formula & symmetry & case & theory & remark & highest Γ-point phonon frequency [cm⁻¹] & lab value \\
\hline
CdZnTe2 & R3m & - & PBEsol & without LO-TO splitting & 176 & - \\
AsSbSe$_{2}$Te & P2/m & - & r2SCAN+D3(BJ) & without LO-TO splitting & 213 & - \\
CsCl-type TaMo & - & - & PBEsol & without LO-TO splitting & 230 & - \\
RuNiAl$_{4}$ & R$\bar{3}$m & - & SevenNet-l3i5 (machine-learned potential) & without LO-TO splitting & 269 & - \\
HfNb$_{2}$N$_{3}$ & Immm & - & SevenNet-0 (machine-learned potential) & without LO-TO splitting & 445 & - \\
Ga2Sb2PAs3 & Cm & - & PET-OMat-S (machine-learned potential) & without LO-TO splitting & 316 & - \\
LiAlSe2 & R-3m & - & optB88-vdW & without LO-TO splitting & 403 & - \\
CuGa$_{5}$S$_{8}$ & P$\bar{4}$2m & - & PBEsol & without LO-TO splitting & 395 & - \\
TaTiMo$_{2}$ & P2/m & - & PET-MAD-S 1.6 (machine-learned potential) & without LO-TO splitting & 249 & - \\
lanthanum yttrium oxide & P3m1 & biaxially strained by -1.2% in the (0001) plane & PBE & without LO-TO splitting & 477 & - \\
wurtzite aluminum nitride & - & +1% strain applied along the [0001] axis & PBEsol & without LO-TO splitting & 699 & AlN (F-43m): highest zone-centre phonon 646 cm⁻¹ (film, infrared spectroscopic ellipsometry) \\
ThBiSe & P4/nmm & - & SevenNet-l3i5 (machine-learned potential) & without LO-TO splitting & 141 & - \\